Calculated properties

formula  symmetry  case  functional  remark  result  experiment
antiperovskite Mn4N  Pm-3m, no. 221  -  PBEsol+DMFT  -  maximum dynamically screened moment of a d shell in the paramagnetic state 3.862 Bohr magnetons; largest instantaneous d-shell magnetic moment 3.953 Bohr magnetons  -
orthorhombic Al3ScN4  Amm2, no. 38  -  DFT (PBEsol)  -  average volume per atom 11.4 A^3/atom  -
orthorhombic Cd3ZnS2Te2  Fmm2, no. 42  -  mBJ  -  directional harmonic mean hole mass ⟨1/mh*⟩⁻¹ 0.408 m₀  -
monoclinic BiY2SbSe6  Pm, no. 6  on the lattice of Y2BiSbS6  r2SCAN meta-GGA  doubtful  low-frequency dielectric constant 27.4  -
tetragonal ZnAuPd  I4mm, no. 107  -  r2SCAN meta-GGA  -  average volume per atom 15.2 A^3/atom  -
SnPbGe4S2Te4  Cm  +3% biaxial strain in the (001) plane  HSE06 hybrid DFT  -  cell parameter a 23.66 Å; unit-cell parameter b 4.290 Å; cell parameter along the c axis 7.094 Å; D_calc 5.830 g cm⁻³; average nearest-neighbor distance ⟨dNN⟩ 2.763 Å; shortest center-to-vertex distance in the Sn coordination polyhedron 2.621 Å  -
orthorhombic Cd4Te3Se  Amm2, no. 38  -  HSE06 hybrid DFT  -  calculated min. direct gap 1.367 eV  -
rhombohedral Al2Hf3B4  R32, no. 155  -1.6% uniaxial strain along [1-100]  BEEF-vdW  -  average volume per atom 12.4 A^3/atom  -
cubic KRbCsSb  F-43m, no. 216  -  TASK  -  electron effective mass m* 0.42 m₀  -
rhombohedral Li2NaO3  R32, no. 155  -  AM05  -  directional harmonic mean hole mass ⟨1/mh*⟩⁻¹ 2.281 m₀  -
orthorhombic SnIn2TeO8  Cmmm, no. 65  at 2 GPa  HSE06 hybrid DFT  -  average volume per atom 12.2 A^3/atom  -
tetragonal In2BPSb2  I-4m2, no. 119  -  DFT (PBEsol)  -  elastic constant C33 105.8 GPa; elastic constant C44 39.24 GPa; Poisson's ratio νH in the Hill approximation 0.303; calculated Vickers hardness (empirical relation) 4.340 GPa; longitudinal sound velocity vl (polycrystalline) 4.266 km s⁻¹; polycrystalline shear wave velocity 2.267 km s⁻¹  -
tetragonal Zn4SSe3  I-42m, no. 121  -  sX-LDA  -  calculated min. direct gap 2.454 eV  -
orthorhombic ZnAuSr  Imma, no. 74  -  DFT (PBEsol)  -  D(E) averaged from about 0.2 eV below to about 0.2 eV above EF 0.603 states/eV per atom; directionally averaged bare plasma frequency 5.439 eV; direction-averaged ρλ 11.23 10⁻¹⁶ Ω m²  -
tetragonal B2NP  P-4m2, no. 115  -  PET-OMAD-S (machine-learned potential)  -  average volume per atom 8.7 A^3/atom  -
cubic AlAg3  Pm-3m, no. 221  -  DFT (PBEsol)  -  calculated electronic band gap 0.00 eV  -
tetragonal AuVHf2  P4/mmm, no. 123  -  DFT-LDA  -  D(E) averaged from about 0.2 eV below to about 0.2 eV above EF 1.132 states/eV per atom; average electron speed at the Fermi level 3.087 10⁵ m/s  -
WRu2Pd  P4/mmm  -  SevenNet-0 (machine-learned potential)  -  E_f -0.08 eV atom⁻¹  -
rhombohedral AuPt4  R-3m, no. 166  -  OFR2  -  average volume per atom 15.5 A^3/atom  -
tetragonal Cu3AuPd2  P4/mmm, no. 123  -  PET-OMAD-S (machine-learned potential)  -  elastic constant C11 161.2 GPa; elastic constant C12 172.9 GPa; elastic constant C13 155.5 GPa; elastic constant C33 198.4 GPa; elastic constant C44 94.45 GPa  -
tetragonal Cr2AgScO8  I-4m2, no. 119  at 7.5 GPa  HSE06 hybrid DFT  -  calculated electronic band gap 1.39 eV  -
monoclinic InAl2GaAsBi3  Pm, no. 6  at 3 GPa  r2SCAN+D3(BJ)-ATM+SOC  -  average volume per atom 29.1 A^3/atom  -
calcite CaCO3  -  -  PET-MAD-S 1.6 (machine-learned potential)  -  average volume per atom 12.3 A^3/atom  volume = 12.22 Å³/atom (diffraction)
Rb2ZrClI3Br2  Cm  +2% uniaxial strain along [001]  r2SCAN meta-GGA  without LO-TO splitting  highest Γ-point phonon frequency 296 cm-1  -